DFT results

Calculations on ZrPd2Cu in No. 139 with MACE-MPA-0 (machine-learned potential) yield a volume of 16.0 Å^3/atom.
With r2SCAN+SOC, we obtain for LaPdHgGa2 in No. 119 a volume of 20.9 Å^3/atom.
With AM05, we obtain for TiIrGe in No. 187 a volume of 14.7 Å^3/atom.
Calculations on ZrNbCSi in P-3m1 with DFT-r2SCAN yield a volume of 15.0 Å^3/atom.
Calculations on In2GaAl3As4Sb2 in No. 8 with PET-OMat-S (machine-learned potential) yield a volume of 27.7 Å^3/atom.
With vdW-DF-cx, we obtain for La2GaCu3O6 in No. 12 a volume of 15.6 Å^3/atom.
Calculations on strontium nitride fluoride (Sr2NF) in No. 227 with DFT (LDA) yield a volume of 17.7 Å^3/atom.
Calculations on bismuth indate (BiInO3) in No. 148 with MACE-MPA-0 (machine-learned potential) yield a volume of 15.1 Å^3/atom. In the lab, BiInO3 (Pna21) shows a volume of 13.99 Å³/atom (diffraction).
With DFT (LDA), we obtain for AgNCS in No. 11 (remark: doubtful: it relaxed to a cell whose proportions differ from the given one's by over 8%) a volume of 17.2 Å^3/atom. As measured, AgNCS (C2/c) has a volume of 18.00 Å³/atom (293 K, diffraction).
Calculations on potassium hexafluoroarsenate (KAsF6) in No. 148 with DFT-PBEsol yield a volume of 17.1 Å^3/atom. Measurements on KAsF6 (R-3m) find a volume of 14.11 Å³/atom (diffraction).
Calculations on Sc6CoNi3Zn2 in No. 107 ((001) biaxial strain, ε = +0.8%) with MACE-MPA-0 (machine-learned potential) yield a volume of 16.9 Å^3/atom.
With PET-OMAD-S (machine-learned potential), we obtain for In3AlSbP3 in No. 25 a volume of 26.1 Å^3/atom.
With r2SCAN+rVV10, we obtain for ordered Sn0.5Ge0.5 in No. 12 (external pressure of 6 GPa) a volume of 26.0 Å^3/atom.
Calculations on BaAuIn5 in No. 123 with SG4 yield a volume of 26.3 Å^3/atom.
With HSE06+D3, we obtain for GaBrCl2 in No. 1 a volume of 25.5 Å^3/atom.
Calculations on MgCdSnS3 in No. 156 ((11-20) biaxial strain, ε = +0.5%) with DFT-PBEsol yield a volume of 20.5 Å^3/atom.
With BLYP, we obtain for wurtzite gallium phosphide a volume of 21.9 Å^3/atom. As measured, GaP (F-43m) has a volume of 20.24 Å³/atom (diffraction).
Calculations on MgHg3S3Se in R3m with DFT (LDA) yield a volume of 24.6 Å^3/atom.
Calculations on Sr2ScSbO6 in No. 87 with r2SCAN+D3(BJ) yield a volume of 12.9 Å^3/atom.
Calculations on Sr4BiMoH4 in No. 65 with DFT-r2SCAN yield a volume of 23.4 Å^3/atom.
With SCAN+rVV10, we obtain for SrHfN2 in No. 129 a volume of 16.4 Å^3/atom.
Calculations on Cs2ThAu2Se4 in No. 12 with DFT-PBEsol yield a volume of 31.8 Å^3/atom.
With DFT-r2SCAN, we obtain for Ti2CuB2 in Cmmm a volume of 10.8 Å^3/atom.
With HSE06+D3(BJ), we obtain for InSiTe2S in No. 5 (external pressure of 0.5 GPa) a volume of 26.0 Å^3/atom.